- NdFeCoGe2 (I-4m2): SevenNet-l3i5 (machine-learned potential) C44 56.85 GPa
- δ-TiN: revPBE C44 162.9 GPa, Poisson's ratio νH in the Hill approximation 0.222, speed of sound (longitudinal, polycrystalline) 9.819 km/s, S-wave velocity of the polycrystalline material 5.872 km/s, Debye temperature derived from elastic moduli 906.8 K; vs experiment: C44 163 GPa (cubic), Poisson's ratio 0.22, longitudinal speed of sound 9.4 km/s (Brillouin scattering), transverse speed of sound 5.72 km/s (Brillouin scattering), Debye temperature 636 K (B1, calorimetric, computed per mole of metal atoms, not per mole of all atoms, low-temperature specific heat)
- Fe2Pd (P-6m2, No. 187): SevenNet-l3i5 (machine-learned potential) C44 48.68 GPa, Poisson's ratio νH in the Hill approximation 0.372, speed of sound (longitudinal, polycrystalline) 5.198 km/s, S-wave velocity of the polycrystalline material 2.347 km/s, Debye temperature derived from elastic moduli 330.8 K
- NaKTaNbO6 (R3): SevenNet-l3i5 (machine-learned potential) (remark: doubtful) C44 16.86 GPa, Poisson's ratio νH in the Hill approximation 0.400, speed of sound (longitudinal, polycrystalline) 5.668 km/s, S-wave velocity of the polycrystalline material 2.313 km/s, Debye temperature derived from elastic moduli 330.6 K
- Mo (Im-3m, No. 229): r2SCAN meta-GGA C44 101.8 GPa; vs experiment: C44 110 GPa (bcc)
- Cr4AlPbC2 (P-6m2, No. 187): PET-OMat-S (machine-learned potential) C44 25.08 GPa
- AlTaCSi (R3m, No. 160): MACE-MPA-0 (machine-learned potential) C44 11.24 GPa, Poisson's ratio νH in the Hill approximation 0.399
- MgGeNAs (P3m1): MACE-MPA-0 (machine-learned potential) C44 23.03 GPa, Poisson's ratio νH in the Hill approximation 0.303, speed of sound (longitudinal, polycrystalline) 5.522 km/s, S-wave velocity of the polycrystalline material 2.935 km/s, Debye temperature derived from elastic moduli 371.2 K
- Li2HfWO6 (P4/m, No. 83): PET-MAD-S 1.6 (machine-learned potential) C44 55.55 GPa
- ordered SrHf0.5Zr0.5O3 (P4/mmm, No. 123), pressurized to 6 GPa: PET-OMat-S (machine-learned potential) C44 78.67 GPa
- Cd3SSeTe (P3m1): Stillinger-Weber (force field) C44 26.46 GPa, Poisson's ratio νH in the Hill approximation 0.268, speed of sound (longitudinal, polycrystalline) 3.947 km/s, S-wave velocity of the polycrystalline material 2.222 km/s, Debye temperature derived from elastic moduli 240.6 K
- GaB2P3 (P3m1, No. 156): MACE-MPA-0 (machine-learned potential) C44 33.35 GPa, Poisson's ratio νH in the Hill approximation 0.315, Vickers hardness (empirical model) 6.980 GPa, speed of sound (longitudinal, polycrystalline) 6.910 km/s, S-wave velocity of the polycrystalline material 3.591 km/s, Debye temperature derived from elastic moduli 493.8 K
- Ga3P2Sb (P3m1, No. 156): r2SCAN meta-GGA C44 40.96 GPa, Poisson's ratio νH in the Hill approximation 0.234, Vickers hardness (empirical model) 7.040 GPa, speed of sound (longitudinal, polycrystalline) 5.323 km/s, S-wave velocity of the polycrystalline material 3.136 km/s, Debye temperature derived from elastic moduli 364.1 K
- cubic CsSnBr3: r2SCAN meta-GGA C44 5.83 GPa, Poisson's ratio νH in the Hill approximation 0.299, speed of sound (longitudinal, polycrystalline) 2.923 km/s, S-wave velocity of the polycrystalline material 1.564 km/s, Debye temperature derived from elastic moduli 152.8 K
- ordered AlSb0.5As0.25P0.25 (P-42m, No. 111): PET-MAD-S 1.6 (machine-learned potential) C44 45.07 GPa, Poisson's ratio νH in the Hill approximation 0.261, Vickers hardness (empirical model) 5.173 GPa, speed of sound (longitudinal, polycrystalline) 5.326 km/s, S-wave velocity of the polycrystalline material 3.029 km/s, Debye temperature derived from elastic moduli 340.9 K
- CoCuIn3 (P3m1): MACE-MPA-0 (machine-learned potential) C44 38.16 GPa, Poisson's ratio νH in the Hill approximation 0.309, speed of sound (longitudinal, polycrystalline) 4.065 km/s, S-wave velocity of the polycrystalline material 2.136 km/s, Debye temperature derived from elastic moduli 268.2 K
- ZnTiCo6C2 (P4/mmm): DFT (PBEsol) C44 93.29 GPa
- BiSe3 (P4/mmm, No. 123): PET-OMAD-S (machine-learned potential) C44 7.75 GPa, Poisson's ratio νH in the Hill approximation 0.380, speed of sound (longitudinal, polycrystalline) 3.551 km/s, S-wave velocity of the polycrystalline material 1.563 km/s, Debye temperature derived from elastic moduli 179.8 K
- HfTaGe2 (P4/mmm, No. 123): MACE-MPA-0 (machine-learned potential) C44 23.31 GPa, Poisson's ratio νH in the Hill approximation 0.332, speed of sound (longitudinal, polycrystalline) 4.206 km/s, S-wave velocity of the polycrystalline material 2.111 km/s, Debye temperature derived from elastic moduli 265.6 K
- Ti2NI (P-6m2, No. 187): PET-OMAD-S (machine-learned potential) C44 56.41 GPa, Poisson's ratio νH in the Hill approximation 0.234, speed of sound (longitudinal, polycrystalline) 6.027 km/s, S-wave velocity of the polycrystalline material 3.551 km/s, Debye temperature derived from elastic moduli 475.6 K
- Sn2InN (P6_3/mmc, No. 194): MACE-MPA-0 (machine-learned potential) C44 7.46 GPa
- ordered YIn0.5Ga2.5 (I4/mmm, No. 139), keeping the Y2Al5In lattice: DFT (PBE) C44 31.67 GPa, Poisson's ratio νH in the Hill approximation 0.290, speed of sound (longitudinal, polycrystalline) 4.138 km/s, S-wave velocity of the polycrystalline material 2.250 km/s, Debye temperature derived from elastic moduli 274.1 K
- CuPt-ordered GaP0.5As0.5, keeping the Al2PAs lattice: GFN1-xTB (tight binding) C44 33.59 GPa, Poisson's ratio νH in the Hill approximation 0.319, speed of sound (longitudinal, polycrystalline) 5.481 km/s, S-wave velocity of the polycrystalline material 2.826 km/s, Debye temperature derived from elastic moduli 339.1 K
- ordered Ge0.9Si0.1 (I-4m2, No. 119): PBE+D3(BJ) C44 60.66 GPa
- bct In: DFT (PBEsol) C44 12.32 GPa; vs experiment: C44 6.46 GPa (single crystal)
- GaAlBN3 (P3m1, No. 156): MACE-MPA-0 (machine-learned potential) C44 98.96 GPa, Poisson's ratio νH in the Hill approximation 0.315, Vickers hardness (empirical model) 13.69 GPa, speed of sound (longitudinal, polycrystalline) 8.717 km/s, S-wave velocity of the polycrystalline material 4.528 km/s, Debye temperature derived from elastic moduli 715.9 K
- rock salt TaC (Fm-3m, No. 225): WC C44 180.4 GPa; vs experiment: C44 190 GPa (B1, single crystal, neutron data)
- Pd (Fm-3m, No. 225): DFT (PBEsol) C44 77.51 GPa, Poisson's ratio νH in the Hill approximation 0.379, speed of sound (longitudinal, polycrystalline) 4.774 km/s, S-wave velocity of the polycrystalline material 2.106 km/s, Debye temperature derived from elastic moduli 290.1 K; vs experiment: C44 71.2 GPa (single crystal), Poisson's ratio 0.39 (polycrystal, 295 K), longitudinal speed of sound 4.599 km/s (298 K, quasi-isotropic), transverse speed of sound 1900 m/s (fcc), Debye temperature 275 K
- hexagonal InN: DFT (PBEsol) (remark: doubtful) C44 46.36 GPa, Poisson's ratio νH in the Hill approximation 0.329, Vickers hardness (empirical model) 7.908 GPa, speed of sound (longitudinal, polycrystalline) 5.461 km/s, S-wave velocity of the polycrystalline material 2.757 km/s, Debye temperature derived from elastic moduli 368.9 K; vs experiment: nanoindentation hardness 8.8 GPa (295 K, nanoindentation on the basal faces), Debye temperature 660 K (298 K); InN (P63mc): C44 55 GPa (film, grazing-incidence inelastic x-ray scattering)
- Pd3Pt5 (I4/mmm, No. 139): EAM (force field) C44 84.06 GPa
- YAgO2 (P-6m2, No. 187), P-6m2 starting geometry: MACE-MPA-0 (machine-learned potential) C44 28.18 GPa, Poisson's ratio νH in the Hill approximation 0.417
- Mg6AuCu (P4/mmm, No. 123): EAM (force field) C44 34.49 GPa